First-principles data

ordered Hf1.5Ti1.5Au (Pmmm), 1 + 1 superlattice by DFT (r2SCAN) => average volume per atom 19 Å3/atom
AlGaTe3 (Pmm2), 2 + 2 superlattice by hybrid DFT (HSE06) => average volume per atom 36 Å3/atom
CoGa2Ni (P4/mmm), 1 + 1 superlattice by CHGNet 0.3.0 (machine-learned potential) => average volume per atom 12 Å3/atom
Ga2LaPt2 (P4/nmm) by SevenNet-0 (machine-learned potential) => average volume per atom 20 Å3/atom
AlGaS2Te (Pmm2), 2 + 2 superlattice by DFT (r2SCAN) => average volume per atom 26 Å3/atom
tetragonal dichromium boride by DFT (r2SCAN) => average volume per atom 9 Å3/atom [expt.: volume = 9.67 Å³/atom (diffraction)]
GeHfN2O (I4mm) by PET-OMat-S (machine-learned potential) => average volume per atom 15 Å3/atom
C2NbV (Pmmm), 3 + 3 superlattice by DFT-PBEsol => average volume per atom 10 Å3/atom